First-principles data

r2SCAN predicts that O2SY2 (space group Immm) has a volume of 19.4 A^3/atom.
r2SCAN gives CN2O2Yb2 (space group P-3m1) a volume of 13.2 A^3/atom.
r2SCAN predicts that TaNb4Te4 (space group P-1) has a volume of 22.9 A^3/atom.
In the lab, O3SeZn (Pbca) shows a volume of 13.40 Å³/atom (diffraction). HSE06 predicts that O3SeZn (space group Pnma) has a volume of 11.6 A^3/atom.
Measurements on AgAlTe2 (I-42d) find a volume of 29.31 Å³/atom (diffraction). r2SCAN gives AgAlTe2 (space group P-4m2) a volume of 30.7 A^3/atom.
r2SCAN gives CaCdMg (space group P4/nmm) a volume of 27.4 A^3/atom.
r²SCAN+D4 gives CN4Si2 (space group Aea2) a volume of 13.1 A^3/atom.
r2SCAN gives B2H8NaTl (space group R-3m) a volume of 11.1 A^3/atom.
As measured, As3Ca (P-1) has a volume of 22.86 Å³/atom (diffraction). r2SCAN predicts that As3Ca (space group P-1) has a volume of 23.4 A^3/atom.
r2SCAN gives GePbS4Ta2 (space group P-3m1) a volume of 20.8 A^3/atom.
rev-vdW-DF2 predicts that BrSe3Y2 (space group C2/m) has a volume of 28.3 A^3/atom.
HSE06 gives GaGeNSr2 (space group P2_1/m) a volume of 23.4 A^3/atom.